Stillinger-Weber (force field) gives Zn2SSe (P3m1) (+3% biaxial strain in the (0001) plane) an energy relative to the unstrained structure of 15.70 meV/atom and an average of the two in-plane principal stresses (tension taken as positive) of 3.893 GPa.
DFT-PBEsol gives MgGaScO4 (Imma) (on the lattice of MgGaAlO4) an electron band mass of 0.41 m0.
GFN1-xTB (tight binding) predicts that ordered Si0.5Ge0.5 (#9) ((010)-plane biaxial strain: -3%) has an energy relative to the unstrained structure of 19.73 meV/atom and an average of the two in-plane principal stresses (tension taken as positive) of -4.486 GPa.
optB88-vdW predicts that Al5InN6 (#157) (remark: doubtful) has a directionally averaged hole effective mass (harmonic mean) of 0.709 m0.
SCAN predicts that ordered Zn0.5Cd0.5O (#123) has a volume of 12 A^3/atom.
DFT (r2SCAN) predicts that a sheet of In5GaSe6 (in-plane εxx = εyy = +1.5%) (remark: doubtful) has a valence band maximum below the vacuum level of 6.1 eV.
PET-OMat-S (machine-learned potential) predicts that Sn2HgSe3 (#164) has a formation energy from the elements of -0.2 eV atom⁻¹.
DFT (LDA) predicts that LiRh (#187) ((0001)-plane biaxial strain: -2%) has a lowest ω_opt(Γ) (< 0 if imaginary) of 211.1 cm-1.
HSE06@PBE predicts that Mg3Cd3Zn2O8 (#25) ((001)-plane biaxial strain: +3%) has a calculated bandgap of 2.2 eV.
DFT-PBE predicts that Ni2NCl (#77) has a volume of 15 A^3/atom.
CHGNet 0.3.0 (machine-learned potential) predicts that ordered In0.25Al0.75P (#156) ((11-20)-plane biaxial strain: +1%) has an energy relative to the unstrained structure of 0.700 meV/atom and an average of the two in-plane principal stresses (tension taken as positive) of 0.505 GPa.
Stillinger-Weber (force field) gives Hg2Zn4Se3Te3 (#156) (strained +2.25% in shear between [11-20] and [0001]) (remark: without LO-TO splitting) a highest Γ-point phonon frequency of 313 cm-1.
DFT (r2SCAN) gives BaSr2Cl6 (P-6) (-4.5% biaxial strain in the (0001) plane) an electron band mass of 0.57 m0.
DFT (LDA) predicts that ordered InP0.75As0.25 (#38) has a directionally averaged hole effective mass (harmonic mean) of 0.080 m0.
EAM (force field) predicts that B2 MgAg ((111)-plane biaxial strain: -0.75%) (remark: without LO-TO splitting) has a highest Γ-point phonon frequency of 246 cm-1.
DFT-PBEsol gives SnSi3CGe3 (#38) (+2% axial strain in the [010] direction) a lattice parameter a of 3.627 Å, a b-axis lattice constant of 8.382 Å, a length of lattice vector c of 9.694 Å, a theoretical density of 4.878 g/cm^3, an average nearest-neighbor distance ⟨dNN⟩ of 2.234 Å and a min. Ge–1NN distance of 2.391 Å.
DFT-PBE predicts that Sr2ZrHfO6 (#123) has an electron band mass of 0.52 m0.
HSEsol gives a sheet of Ti4SeS7 (remark: doubtful: the cells may differ in a second way, such as a distortion that only some of them made, so their differences needn't come from the stated change) a calculated bandgap of 0.3 eV.
WC gives Ti5CN4 (#12) (strained +2.25% in shear between [001] and [010]) a density of electronic states g(E) within roughly 0.2 eV on either side of the Fermi level of 0.357 states/eV per atom.
DFT-PBE predicts that Cs2TaNbO6 (#25) ((001)-plane biaxial strain: -2.4%) has a volume of 18 A^3/atom.
AM05 gives B1 InN a bulk elastic modulus of 178 GPa. Experimentally, InN (Fm-3m) has a bulk modulus of 170 GPa.
DFT (r2SCAN) predicts that Ta2NbGe3 (P-3m1) has a density of electronic states g(E) within roughly 0.2 eV on either side of the Fermi level of 0.609 states/eV per atom, a polycrystalline shear modulus in the Voigt-Reuss-Hill approximation of 74.07 GPa, an aggregate Young's modulus Y (VRH) of 192.2 GPa, a second-order elastic constant C11 of 253.9 GPa, a second-order elastic constant C12 of 89.03 GPa and a second-order elastic constant C13 of 132.1 GPa.
DFT-PBE gives MgZnSSe (P3m1) (+2.4% biaxial strain in the (0001) plane, other dimensions held) a directionally averaged hole effective mass (harmonic mean) of 0.360 m0, an energy relative to the unstrained structure of 10.64 meV/atom and an average of the two in-plane principal stresses (tension taken as positive) of 2.739 GPa.
DFT-PBEsol predicts that KLiTa2O6 (#146) (at 3 GPa) has a calculated bandgap of 3.0 eV.
DFT-PBE gives a sheet of NiClI (-1.2% biaxial strain in its plane) (remark: doubtful) an electron affinity of 4.4 eV.
DFT (r2SCAN) predicts that a sheet of SnZrSSe3 has an average nearest-neighbor distance ⟨dNN⟩ of 2.605 Å, a geometric thickness (center to center of the outermost atoms) of 3.107 Å, a lattice parameter a of 3.767 Å, a b-axis lattice constant of 6.703 Å and an avg. NN distance at the Zr site (6 neighbors) of 2.677 Å.
DFT (LDA) predicts that CeB6 (#221) (ε = +1% along [111], all other strain components zero) (remark: doubtful) has a density of electronic states g(E) within roughly 0.2 eV on either side of the Fermi level of 0.783 states/eV per atom and a spin polarization around the Fermi energy of 63.01 %.
PET-MAD-S 1.6 (machine-learned potential) predicts that Ag5FI4 (#139) has a volume of 28 A^3/atom.
PW91 gives HfN (#194) a density of states at the Fermi level of 0.277 states/eV per atom.
r2SCAN+D3(BJ) predicts that PAsO4 (#62) ((100)-plane biaxial strain: -3%) (remark: doubtful) has a directionally averaged hole effective mass (harmonic mean) of 3.441 m0 and an energy relative to the unstrained structure of 12.65 meV/atom.
DFT-PBE predicts that CoIr2PdSi4 (#6) (at 12 GPa) has a density of electronic states g(E) within roughly 0.2 eV on either side of the Fermi level of 0.260 states/eV per atom.
DFT (r2SCAN) predicts that HfZr2TiSi4 (#6) ((001)-plane biaxial strain: -1%) has an energy relative to the unstrained structure of 3.568 meV/atom and an average of the two in-plane principal stresses (tension taken as positive) of -3.419 GPa.